Simulation summary

## SnSSe [No. 156], 2D sheet, thickness of 2 layers
PBE+D3(BJ) results
mean distance to the closest neighbouring atom: 2.642 Å
vertical height h between the lowest and highest atoms: 9.086 Å
mean interlayer distance: 6.057 Å

## OsSbSe [No. 14]
PBE0@PBE results
computed E_g (direct): 2.664 eV

## Ru2CoNiAl4 [No. 166], Co_Ni⁰, supercell size: 32 atoms
PBEsol results
mean outward displacement of first-shell atoms from the defect site: -0.029 Å
largest atomic shift in the host crystal: 0.029 Å

## InAl4N5 [R-3m], neutral Al vacancy (site 2 of 2), 40-atom cell, from the pure elements
PET-OMat-S (machine-learned potential) results
defect formation enthalpy ΔH_f: 7.29 eV

## ZrTi2N3 [No. 164], (10-10) facet, 8.0 Å thick film
rev-vdW-DF2 results
near-Fermi-level density of states (DOS, window half-width ≈ 0.2 eV): 0.540 states/eV per atom

## ordered SnS0.5Se1.5 [No. 11]
r2SCAN+D3(BJ) results
remark: doubtful
electron effective mass: 0.35 m_e

## R-phase bismuth ferrite, Mn_Fe, 1 out of 6
revPBE results
computed maximum bandgap in the neighbourhood of the Fermi energy: 0.558 eV
computed gap between the highest occupied and lowest unoccupied levels: 0.212 eV

## NiCuAl3 [No. 164], Au_Cu, 1 out of 6
r2SCAN results
substitutional energy: -0.17 eV

## tungsten (W)
PBE results
near-Fermi-level density of states (DOS, window half-width ≈ 0.4 eV): 0.484 states/eV per atom
direction-averaged Drude plasma frequency: 7.423 eV
directionally averaged resistivity–mean free path product: 8.563 10⁻¹⁶ Ω m²
expt.: plasma energy 6.4 eV; W (Im-3m): product of resistivity and mean free path 10.1 10⁻¹⁶ Ω m² (film, by Fuchs' model, Fuchs-Sondheimer fit of resistivity against thickness)

## B1 zinc oxide, N_O, 1 out of 16
AM05 results
remark: doubtful: the moment doesn't fit the electron count, so bands are partly filled on this k-mesh
M_tot per cell: 0.796 Bohr magnetons
maximum spin magnetic moment on a single atom: 0.247 Bohr magnetons

## MoSn2S6 [No. 12], 2D sheet, thickness of 2 layers
rev-vdW-DF2 results
net magnetic moment μ: 0.00 μB per atom

## Fe2CoNi [No. 63], (001) facet, 4.1 Å thick film
PBEsol results
near-Fermi-level density of states (DOS, window half-width ≈ 0.2 eV): 0.935 states/eV per atom
degree of spin polarisation around E_F: -57.92 %
maximum spin magnetic moment on a single atom: 2.908 Bohr magnetons

## Bi2Sb4Se2Te7 [No. 1], Hf_Bi (next to 2 Se and 4 Te), 1 out of 4
PBEsol results
remark: doubtful
substitutional energy: -1.42 eV

## bcc iron, (111) facet, 11.3 Å thick film
PET-OMat-S (machine-learned potential) results
γ_surf: 2.77 J m⁻²
expt.: Fe (δ, Im-3m): mean surface energy 1.91 J/m² (at melting point, in argon, zero creep)

## ordered Sn0.5Ge0.25Si0.25 [No. 160], In_Sn (next to 1 Si and 3 Sn), 1 out of 14
PW91 results
remark: doubtful: it includes the strain energy of another functional's geometry
substitutional energy: 0.15 eV

## RuIr [No. 166], (11-20) facet, 6.7 Å thick film
PBEsol results
near-Fermi-level density of states (DOS, window half-width ≈ 0.2 eV): 1.339 states/eV per atom

## B2NP [No. 156], (11-20) facet, 7.2 Å thick film
HSE06@PBE results
computed E_g (direct): 2.074 eV

## VWN2 [Imm2]
PBE results
ΔE_f: -0.75 eV per atom

## Li4SiO4 [P-1], F substituting for O (site 2 of 4), 1 in 16
PBEsol+D3(BJ) results
computed maximum bandgap in the neighbourhood of the Fermi energy: 4.293 eV
computed gap between the highest occupied and lowest unoccupied levels: 0.000 eV

## tungsten sulfoselenide (WSeS) [No. 12]
LDA results
remark: doubtful: it includes the strain energy of another functional's geometry
ΔE_f: -0.81 eV per atom

## Bi2Te3 [R-3m]
PBE+D3 results
volume: 34.5 Å^3/atom
expt.: volume 33.87 Å³/atom (diffraction)

## willemite-II Si3N4 [I-43d], C substituting for N, 1 in 16
PBEsol results
lattice constant a: 6.483 Å
mean distance between the dopant and its 3 nearest neighbours: 1.823 Å
volumetric strain based on volume per atom: 1.185 %

## ZnSiN2 [R-3m], (11-20) surface, 5.7 Å film
MACE-MPA-0 (machine-learned potential) results
γ_surf: 0.84 J m⁻²

## CuZnS2 [No. 26], (010) facet, 19.5 Å thick film
PW91 results
WF: 5.72 eV